First-principles data

Task: estimate the rSCAN result for a Ge substitutional on P (Ge_P) in monoclinic Sn2Zn2PAs3 (#5) (1/4 substitution) (remark: doubtful: it includes the strain energy of another functional's geometry).
Answer: substitution energy E_sub 1.19 eV

Q: What does optB88-vdW give for the (10-11) surface plane of rhombohedral PdCo4 (#166) (film 6.6 angstroms in thickness)?
A: The net magnetization is 1.46 Bohr magnetons per atom.

Q: What does HISS give for Ti substituting for In in Nb3In (Pm-3n) (1 in 8)?
A: The mean density of states in a window of roughly ±0.4 eV centred on E_F is 0.883 states/eV per atom.

Task: estimate the LDA result for the (010) surface of Cd2HgSeTe2 (Cm) (9.0 Å film).
Answer: electron affinity 4.50 eV

Task: estimate the HSE06 result for P substituting for Sb in Ag5SbS4 (Cmc21) (1 in 4).
Answer: computed widest band gap in the vicinity of the Fermi level 1.608 eV and computed energy of the lowest unoccupied state relative to the highest occupied state 1.608 eV
Experiment gives undoped Ag5SbS4 (stephanite, Cmc21) a band gap of 1.62 eV (powder, diffuse reflectance spectroscopy).

Q: What does BLYP+D3(BJ) give for cubic CdMgRb2F6 (#225)?
A: The electron effective mass m* is 0.50 m0.

Q: What does PET-OMat-S (machine-learned potential) give for a neutral Te vacancy in a sheet of Sn2S3Te (36-atom cell, from the pure elements)?
A: The defect formation energy is 0.93 eV.

Task: estimate the rMS-RPBEl result for the (101) surface plane of tetragonal Cr2LaP2 (#139) (film 3.6 angstroms in thickness).
Answer: computed bandgap 0.00 eV

Q: What does r2SCAN give for Sb substituting for Hg in Ag2HgSiS4 (I-42m) (1 in 4) (remark: doubtful: the moment doesn't fit the electron count, so bands are partly filled on this k-mesh)?
A: The total magnetic moment per cell is 0.521 μB and the maximum local spin moment is 0.192 μB.

Task: estimate the N12 result for a neutral Bi antisite on the Ni site (Bi_Ni) in hexagonal BiIn2Ni3 (#187) (36-atom cell, chemical potentials of the pure elements) (remark: doubtful: it includes the strain energy of another functional's geometry).
Answer: defect formation energy 3.14 eV

Task: estimate the HSE06 result for trigonal Fe3Sr3Si2SbO14 (#150) (remark: not the ground state).
Answer: computed widest band gap in the vicinity of the Fermi level 3.739 eV, computed energy of the lowest unoccupied state relative to the highest occupied state 3.739 eV and maximum local spin moment 4.018 μB
Measurements on it find an ordered moment of 4.31 μB (for Fe, 1.8 K, neutron powder diffraction).

Task: estimate the SCAN+rVV10 result for a neutral vacant Re site (Va_Re) in monoclinic ReCoSr2O6 (#14) (40-atom cell, chemical potentials of the pure elements) (remark: not the ground state; doubtful: it includes the strain energy of another functional's geometry).
Answer: defect formation energy 4.64 eV